Simulation summary

When NaAg₂PS₄ [I-42m] is calculated with PET-OMat-S (machine-learned potential), the elastic tensor component C44 is 16.58 GPa, the VRH Poisson's ratio is 0.334, the polycrystalline longitudinal sound velocity is 4.155 km/s, the transverse wave speed cT in a polycrystalline solid is 2.075 km/s and the Debye temperature from elastic constants is 244.0 K. When Ni₃SnPbS₂ [R-3m] (+3% biaxial strain in the (0001) plane, other dimensions held) is calculated with PET-MAD-S 1.6 (machine-learned potential), the strain energy Es is 13.13 meV atom⁻¹ and the mean in-plane stress σ∥ (positive = tensile) is 3.713 GPa. When K₄SnP₂ [R-3m] is calculated with PBEsol, the electronic density of states near the Fermi level (within about 0.2 eV) is 0.834 states/eV per atom, the Voigt–Reuss–Hill shear modulus is 7.61 GPa, the VRH-averaged elastic modulus E is 19.64 GPa, the elastic tensor component C11 is 31.83 GPa, the elastic tensor component C12 is 12.40 GPa and the elastic tensor component C13 is 9.10 GPa. When CdZn₃O₄ [Pm] is calculated with HSE06, the theoretical Eg is 1.87 eV. Experimentally, CdZn3O4 (alloy, P63mc) has a band gap of 2.46 eV (film, near-band-edge luminescence). We ran HSEsol on zirconium(IV) oxide (ZrO₂) [Pbca] and found that its theoretical smallest direct gap is 5.409 eV. In the lab, ZrO2 (monoclinic, P21/c) shows a smallest direct gap of 5.3 eV (electron energy loss spectroscopy). We ran AM05 on Ru₅Rh [P-3m1] (-2.4% biaxial strain in the (0001) plane) and found that its electronic density of states near the Fermi level (within about 0.4 eV) is 0.867 states/eV per atom, its strain energy Es is 36.46 meV atom⁻¹ and its mean in-plane stress σ∥ (positive = tensile) is -19.39 GPa. When CuGaSi₂O₆ [C2/c] is calculated with MACE-MPA-0 (machine-learned potential), the formation energy is -2.31 eV atom⁻¹. When Mo₂S₂TeSe [P3m1] is calculated with HSE06@PBE, the theoretical Eg is 0.77 eV. We ran LDA on Mg₂ZrSnO₆ [P4/mmm] (remark: doubtful) and found that its average ε∞ is 4.595. We ran GFN1-xTB (tight binding) on Ga4P3As [Cm] and found that its cell volume per atom is 22.8 Å^3/atom. When SnGeTe2 [Cm] (-1% biaxial strain in the (100) plane) is calculated with PET-OMAD-S (machine-learned potential), the strain energy Es is 1.117 meV atom⁻¹ and the mean in-plane stress σ∥ (positive = tensile) is -0.535 GPa. When Hg₂SSe [Amm2] is calculated with MACE-MPA-0 (machine-learned potential) (remark: doubtful: it includes the strain energy of another functional's geometry), the formation energy is 0.06 eV atom⁻¹.